KCuSnSe<sub>3</sub> (#17) by HSE → volume 27.1 Å³ per atom
Sr<sub>2</sub>CuO<sub>2</sub>Cl<sub>2</sub> (#139) by r²SCAN → volume 17.7 Å³ per atom [observed: volume 17.63 Å³/atom (diffraction)]
MgAgGa (#62) by r²SCAN → volume 17.9 Å³ per atom
K3As (P63/mmc) by vdW-DF-cx → volume 36.8 Å³ per atom [observed: volume 36.99 Å³/atom (diffraction)]
Li<sub>6</sub>Cu<sub>8</sub>Al<sub>15</sub> (#164) by r²SCAN → volume 13.6 Å³ per atom
Mg2Ru2Ge (I4/mmm) by r²SCAN → volume 15.7 Å³ per atom
CsTlTe<sub>3</sub> (#59) by r2SCAN+rVV10 → volume 38.1 Å³ per atom
NaBaPb<sub>3</sub> (#107) by r²SCAN → volume 35.3 Å³ per atom
V5NiGe2 (I4/mcm) by GGA-PBEsol → volume 12.9 Å³ per atom
CsLaW<sub>2</sub>O<sub>8</sub> (#164) by r²SCAN → volume 23.0 Å³ per atom
Tm2O2Se (P-3m1) by r²SCAN → volume 16.4 Å³ per atom
Rh2As (Fm-3m) by r²SCAN → volume 15.4 Å³ per atom
Zr<sub>5</sub>Pb<sub>3</sub>Ge (#193) by r²SCAN → volume 22.2 Å³ per atom
Rb2PtCl4F2 (I4/mmm) by r2SCAN+rVV10 → volume 24.0 Å³ per atom
Sc₂TcZn (P4/mmm) by r²SCAN → volume 17.8 Å³ per atom
LiGeBr<sub>3</sub> (#33) by r²SCAN → volume 32.2 Å³ per atom
K4Sr2Sb2O (I4/mmm) by r2SCAN+rVV10 → volume 29.9 Å³ per atom
Nb3RhH (P42/mmc) by r2SCAN+rVV10 → volume 14.2 Å³ per atom
ScNi<sub>2</sub>In (#225) by r²SCAN → volume 15.1 Å³ per atom
CsKPdI<sub>6</sub> (#216) by r²SCAN → volume 49.9 Å³ per atom
GeCl<sub>2</sub> (#14) by optB86b-vdW → volume 27.1 Å³ per atom
LiBeH<sub>2</sub>(BH<sub>4</sub>) (#1) by GGA-PBE → volume 12.4 Å³ per atom
Li2CuVO4 (I-42m) by r2SCAN+rVV10 → volume 10.6 Å³ per atom
LaCuS2 (P21/c) by r2SCAN+rVV10 → volume 20.4 Å³ per atom [observed: volume 20.70 Å³/atom (diffraction)]
BaS<sub>2</sub> (#140) by r2SCAN+D3 → volume 27.3 Å³ per atom [observed: BaS2 (C2/c): volume 29.04 Å³/atom (diffraction)]
Ta<sub>2</sub>WH<sub>2</sub> (#44) by r²SCAN → volume 11.4 Å³ per atom
Nb<sub>2</sub>Sb<sub>3</sub>O<sub>8</sub>(BO<sub>3</sub>) (#2) by r²SCAN → volume 13.7 Å³ per atom
PdAs (#194) by r²SCAN → volume 17.4 Å³ per atom
RbZn<sub>2</sub>Sb<sub>2</sub> (#139) by r²SCAN → volume 29.0 Å³ per atom
Y<sub>3</sub>Th<sub>2</sub>CoC<sub>2</sub> (#47) by r²SCAN → volume 22.7 Å³ per atom
KNaTe (#62) by r²SCAN → volume 34.0 Å³ per atom [observed: volume 33.78 Å³/atom (diffraction)]
Ba6AlSi5 (Amm2) by r²SCAN → volume 32.8 Å³ per atom